Computed values

Within MACE-MPA-0 (machine-learned potential), Hf2ZrTiO8 (#111) (under biaxial strain of +2.4% in the (001) plane) is found to have an energy difference ΔE with respect to the unstrained lattice of 16.34 meV/atom and an average in-plane stress (tensile positive) of 9.546 GPa.

cubic potassium hexabromoplatinate (#225) (strained +3.6% in shear between [110] and [001]) was studied in PBE0@PBE, where its calculated direct gap E_g,dir equals 2.804 eV.

Within DFT-PBE, Zr3Si3N8 (C2) is found to have an electron effective mass of 0.65 mₑ.

Within DFT-PBEsol, PdAuSn8 (C222) (+0.75% biaxial strain in the (001) plane) is found to have a first-shell Sn bond distance (max.) of 3.066 Å and an ε_⊥ (normal to the (001) plane) of -0.677 %.

WAs2 (I4/mmm) was studied in MACE-MPA-0 (machine-learned potential) (remark: doubtful: it includes the strain energy of another functional's geometry), where its formation energy per atom equals 0.22 eV/atom.

A freestanding sheet of CrPSe4 was studied in DFT (LDA), where its net spin moment equals 0.50 μB per atom.

Within WC, MnSnN2 (#156) (remark: doubtful: it includes the strain energy of another functional's geometry) is found to have a formation energy per atom of 0.12 eV/atom.

Within DFT-PBEsol, TiMoS3 (P21/m) is found to have a V/N of 16.1 Å^3/atom.

HCl (Cmc21) was studied in rev-vdW-DF2 (remark: doubtful), where its unit-cell parameter a equals 5.959 Å. Experiment gives it a = 5.825, b = 5.053, c = 5.373 Å (diffraction, on the paper's own axes).

Within DFT (LDA), Cs2ZnS2 (#72) is found to have a first-shell Cs bond distance (max.) of 3.890 Å.

Within revTPSS, RuO2 (P42/mnm) is found to have a calculated band-gap energy of 0.00 eV. Experimentally, it has a band gap of 0 eV (rutile, metallic, no gap).

A freestanding sheet of Hf3S4Se2 (+1.5% in-plane biaxial strain) was studied in WC (remark: doubtful), where its electron affinity χ equals 4.91 eV.

B2 TiPt was studied in DFT-r2SCAN, where its DOS near E_F (about ±0.2 eV) equals 1.314 states/eV per atom and its average band velocity magnitude at E_F equals 4.055 10⁵ m/s.

Within PBE+D3(BJ), Cd2SnZnO4 (Pm) (-2.4% biaxial strain in the (001) plane) is found to have an energy difference ΔE with respect to the unstrained lattice of 5.711 meV/atom and an average in-plane stress (tensile positive) of -2.321 GPa.

HfTi2VO8 (#35) was studied in DFT-PBEsol, where its net spin moment equals 0.08 μB per atom.

TaHfSi2 (#11) was studied in DFT-r2SCAN, where its DOS near E_F (about ±0.2 eV) equals 0.383 states/eV per atom.